Computed values

LaAuO [R-3m]
functional: DFT (r2SCAN)
rigidity modulus: 31.9 GPa
Young's modulus (Y): 85.1 GPa
Poisson's ratio ν: 0.33
theoretical density: 9.16 g/cm3
bulk modulus B: 85.0 GPa
universal elastic anisotropy index: 1.3

Pd<sub>2</sub>Pt<sub>5</sub>Si<sub>3</sub> [Cmc2<sub>1</sub>]
functional: DFT (r2SCAN)
DOS(E<sub>F</sub>) (with SOC): 0.38 per eV per atom

Na<sub>2</sub>SrZnAs<sub>2</sub> [Pmc2<sub>1</sub>]
functional: DFT (r2SCAN)
m<sub>e</sub>* along a: 0.085 m_0
electron effective mass along [001]: 0.10 m_0
m<sub>e</sub>*[010]: 0.11 m_0

Ba<sub>2</sub>Au<sub>3</sub>Sb [Fmmm]
functional: DFT (r2SCAN)
ρλ along the worst axis: 183 ×10⁻¹⁶ Ω m²

La<sub>2</sub>PdSn [Amm2]
functional: DFT (r2SCAN)
C<sub>11</sub>: 85.0 GPa
C<sub>12</sub>: 51.8 GPa
C<sub>13</sub>: 43.8 GPa
C<sub>22</sub>: 90.0 GPa
C<sub>23</sub>: 46.9 GPa
C<sub>33</sub>: 78.9 GPa

Pd<sub>2</sub>Si (palladium silicide) [Pnma]
functional: DFT (r2SCAN)
plasma frequency: 4.24 eV
RMS Fermi velocity: 7.33 ×10⁵ m/s
product of resistivity and mean free path: 21.0 ×10⁻¹⁶ Ω m²
minimum plasma frequency: 3.67 eV
ω<sub>p</sub>,max: 4.53 eV
ρλ product along the best axis: 17.2 ×10⁻¹⁶ Ω m²
experimental value: Pd2Si (P-62m): plasma energy 2.8 eV (Drude fit to optical constants)

BaAgIn<sub>2</sub> [Cmcm]
functional: DFT (r2SCAN)
mean atomic volume: 29 Å3/atom

NiPtCuAl [F-43m]
functional: DFT (r2SCAN)
spontaneous magnetization: 0.049 T
spin polarization ratio at the Fermi level: -11 %

Na<sub>3</sub>Sr<sub>2</sub>TaO<sub>6</sub> [C2/m]
functional: r2SCAN shifted to the HSE06 gap
lowest photon energy with direct absorption coefficient α<sub>dir</sub> ≥ 1 μm⁻¹: 5.52 eV
calculated absorption onset energy minus bandgap: 0.21 eV
lowest photon energy with direct absorption coefficient α<sub>dir</sub> ≥ 10 μm⁻¹: 5.94 eV
direct-transition absorption coefficient α(589 nm): 0.00 per μm
ideal solar conversion efficiency of a 0.5 micron thick PV cell without phonon-assisted absorption: 0.0 %

NaBiCu2O4 [P4/nmm]
functional: DFT (r2SCAN)
calculated lowest direct bandgap: 0.73 eV
calculated band gap with SOC: 0.61 eV

CaSc<sub>4</sub>Pd<sub>5</sub> [P4/mmm]
functional: DFT (r2SCAN)
real part of the dielectric function at 633 nm: -5.3
imaginary dielectric function ε<sub>2</sub>(633 nm): 5.2

EuZn<sub>2</sub> [Imma]
functional: DFT (r2SCAN)
net magnetic moment μ: 0.0 μB per atom